Calculated properties

| Formula | Symmetry | Theory | Volume [Å³/atom] | measured |
|---|---|---|---|---|
| Ag2CdSiO4 | #82 | HSE | 14 | - |
| Zn2P2S6 | #12 | HSE06+D3 | 19 | - |
| C15 HfCr2 | - | r²SCAN | 16 | - |
| anhydrous carnotite (KUVO6) | - | r²SCAN | 16 | volume = 15.65 Å³/atom (diffraction) |
| Hf3Al2 | #136 | r2SCAN+rVV10 | 19 | - |
| tetragonal SrTiO3 | I4/mcm | HSE | 12 | volume = 11.84 Å³/atom (diffraction) |
| Sr2Ta2O7 | #227 | r²SCAN | 14 | Sr2Ta2O7 (Cmc21): volume = 13.84 Å³/atom (diffraction) |
| ZrTi2Te | #63 | r²SCAN | 20 | - |